Calculated properties

| crystal | symmetry | case | theory | remark | result | lab value |
|---|---|---|---|---|---|---|
| GaTi2N | R-3m, No. 166 | 20 GPa | PBEsol | without LO-TO splitting | highest Γ-point phonon frequency 685 cm^-1 | - |
| ordered GaP0.25As0.5Sb0.25 | I-4, No. 82 | uniaxial [110] strain of -3% | r2SCAN | - | lowest q = 0 optical phonon frequency ν_opt (minus sign if imaginary) 77.53 cm^-1 | - |
| Y2H2SeS3 | Pm, No. 6 | - | r2SCAN+D3(BJ) | - | ΔH_f -1.56 eV/atom | - |
| B2 CoFe | Pm-3m | - | rev-vdW-DF2 | - | mean atomic volume 11.2 Å^3/atom | volume 11.66 Å³/atom (diffraction) |
| NbRu7 | Cmm2 | - | PET-OMat-S (machine-learned potential) | - | Hill-averaged shear modulus G_H 134.8 GPa; VRH-averaged elastic modulus E 345.1 GPa; ν (Hill average) 0.280; polycrystalline longitudinal sound velocity 6.164 km s⁻¹; S-wave velocity of the polycrystalline material 3.406 km s⁻¹; Debye temperature from elastic wave velocities 465.5 K | - |
| wurtzite beryllium sulfide | - | - | PBEsol | - | mean atomic volume 14.2 Å^3/atom | - |
| PtCa4 | Pm-3m, No. 221 | - | HSE06 | - | mean atomic volume 37.0 Å^3/atom | - |
| Zn2Ni2NbTi | P-3m1, No. 164 | uniaxial [1-100] strain of +1% | PBEsol | - | mean atomic volume 13.2 Å^3/atom | - |
| SnCoIn2 | P63/mmc, No. 194 | - | MACE-MPA-0 (machine-learned potential) | without LO-TO splitting | highest Γ-point phonon frequency 142 cm^-1 | - |
| ordered Ga0.2Al0.8N | I4/m, No. 87 | uniaxial [001] strain of +1.5% | PBEsol | - | calculated min. direct gap 3.630 eV | - |
| InSc2Y3N6 | P3m1, No. 156 | - | PET-OMat-S (machine-learned potential) | without LO-TO splitting | highest Γ-point phonon frequency 577 cm^-1 | - |
| titanium disulfide | P63mc, No. 186 | under biaxial strain of +0.8% in the (0001) plane | HSE06+D3(BJ) | - | calculated E_g 0.66 eV | unstrained TiS2 (1T, P-3m1): band gap 0.17 eV |
| ZnBa2SbO6 | Fm-3m, No. 225 | - | vdW-DF2 | without LO-TO splitting | highest Γ-point phonon frequency 592 cm^-1 | - |
| PdRb2SSe | Imm2, No. 44 | - | PBEsol | without LO-TO splitting | highest Γ-point phonon frequency 311 cm^-1 | - |
| Al3Cu | P-3m1, No. 164 | - | PBEsol | - | in-plane ρλ product 7.652 10⁻¹⁶ Ω m²; out-of-plane (c-axis) ρλ product 6.816 10⁻¹⁶ Ω m² | - |
| magnesium hafnate | R-3, No. 148 | - | SCAN+rVV10 | - | ΔH_f -3.57 eV/atom | - |